Calculated properties

Q: What does rigid-ion Morse (force field) give for MgZnO2 (space group P3m1) (+1.5% uniaxial strain along [0001])?
A: The atomic volume is 11.9 Å³ per atom.

Task: estimate the r2SCAN meta-GGA result for HfTa2C2Si (space group P-3m1, No. 164).
Answer: atomic volume 13.5 Å³ per atom

Task: estimate the SevenNet-l3i5 (machine-learned potential) result for InGaScAlSe6 (space group R3, No. 146).
Answer: atomic volume 23.7 Å³ per atom

Task: estimate the PET-OMAD-S (machine-learned potential) result for Na2HfMoO6 (space group R3, No. 146).
Answer: atomic volume 12.0 Å³ per atom

Task: estimate the GGA-PBE result for Hf2Ag (space group I4/mmm, No. 139).
Answer: atomic volume 20.8 Å³ per atom

Q: What does rev-vdW-DF2 give for TlInGeCl3I3 (space group R3m, No. 160) ((0001) in-plane biaxial strain of -1%)?
A: The atomic volume is 31.9 Å³ per atom.

Task: estimate the PET-OMat-S (machine-learned potential) result for ScTaO4 (space group P2_1/c, No. 14) ((001) in-plane biaxial strain of -1.2%).
Answer: atomic volume 11.8 Å³ per atom

Task: estimate the PET-MAD-S 1.6 (machine-learned potential) result for FeB-type ZrSi.
Answer: atomic volume 17.7 Å³ per atom
Measurements on ZrSi (Pnma) find a volume of 17.41 Å³/atom (diffraction).

Q: What does rev-vdW-DF2 give for ZrS2 (space group P-3m1, No. 164)?
A: The atomic volume is 22.5 Å³ per atom.

Task: estimate the GGA-PBE result for LuRh3B2 (space group P6/mmm).
Answer: atomic volume 13.1 Å³ per atom

Task: estimate the r2SCAN+D3(BJ) result for NbWS4 (space group Cm, No. 8) (-3% axial strain in the [010] direction).
Answer: atomic volume 18.1 Å³ per atom

Task: estimate the GGA-PBEsol result for Li2ZrWO6 (space group R3) (-0.5% biaxial strain in the (0001) plane).
Answer: atomic volume 10.6 Å³ per atom

Task: estimate the GGA-PBE result for La2Pd2Cd (space group P4/mbm, No. 127).
Answer: atomic volume 25.1 Å³ per atom

Task: estimate the GGA-PBE result for HfCd2 (space group P6_3/mmc, No. 194) ((0001) in-plane biaxial strain of -2%).
Answer: atomic volume 20.6 Å³ per atom

Task: estimate the PET-OMat-S (machine-learned potential) result for Al2BN3 (space group P3m1, No. 156) (at a pressure of 6 GPa).
Answer: atomic volume 8.9 Å³ per atom

Task: estimate the r2SCAN meta-GGA result for MgSnGe2Sb4 (space group Cm) (+3% uniaxial strain along [010]).
Answer: atomic volume 27.0 Å³ per atom

Task: estimate the MACE-MPA-0 (machine-learned potential) result for Sr2RuNbO6 (space group I4/m).
Answer: atomic volume 13.1 Å³ per atom

Q: What does PBE+SOC give for SrSnSi2 (space group P4/mmm, No. 123) (at a pressure of 0.5 GPa)?
A: The atomic volume is 23.2 Å³ per atom.

Task: estimate the GGA-PBE result for Pd4Ga3Si (space group R3, No. 146).
Answer: atomic volume 15.0 Å³ per atom

Task: estimate the PET-MAD-S 1.6 (machine-learned potential) result for MoNb4N5 (space group Immm, No. 71).
Answer: atomic volume 10.7 Å³ per atom

Q: What does r2SCAN meta-GGA give for InBN2 (space group R3m, No. 160)?
A: The atomic volume is 10.6 Å³ per atom.

Task: estimate the vdW-DF2 result for ScPb2PS6 (space group Fm-3m, No. 225).
Answer: atomic volume 24.3 Å³ per atom

Task: estimate the PBE+D3(BJ) result for Ga2SeS (space group P-6m2, No. 187) (33% unlike-species pairs, P-6m2 ordering).
Answer: atomic volume 23.1 Å³ per atom

Q: What does PBE+D3(BJ) give for GaB3N3P (space group Pmm2)?
A: The atomic volume is 11.6 Å³ per atom.

Q: What does PET-OMat-S (machine-learned potential) give for Sc5In2N7 (space group I4/mmm, No. 139) ((001) in-plane biaxial strain of -0.75%)?
A: The atomic volume is 11.9 Å³ per atom.

Task: estimate the non-SCC DFTB (tight binding) result for SiO2 (space group I4/mmm) (-2% uniaxial strain along [100]).
Answer: atomic volume 16.6 Å³ per atom
Experimentally, unstrained SiO2 (P3221) has a volume of 12.56 Å³/atom (298 K, diffraction).

Task: estimate the PBE+U result for MnV2P2O10 (space group Fdd2).
Answer: atomic volume 11.2 Å³ per atom

Q: What does PW91 give for AgAl (space group P-6m2)?
A: The atomic volume is 17.2 Å³ per atom.
Measurements on AgAl (R-3m) find a volume of 17.18 Å³/atom (diffraction).

Q: What does MACE-MPA-0 (machine-learned potential) give for Zn4As2S (space group P4/mmm, No. 123)?
A: The atomic volume is 20.0 Å³ per atom.

Q: What does r2SCAN meta-GGA give for Si2CGe (space group P-4m2) (+1% biaxial strain in the (001) plane)?
A: The atomic volume is 15.3 Å³ per atom.

Task: estimate the GGA-PBE result for Mn2Fe2PtNi5 (space group P4mm) (-1% uniaxial strain along [001]).
Answer: atomic volume 12.2 Å³ per atom

Q: What does PET-MAD-S 1.6 (machine-learned potential) give for Ta2Ru2IrCo3 (space group C2/m)?
A: The atomic volume is 13.4 Å³ per atom.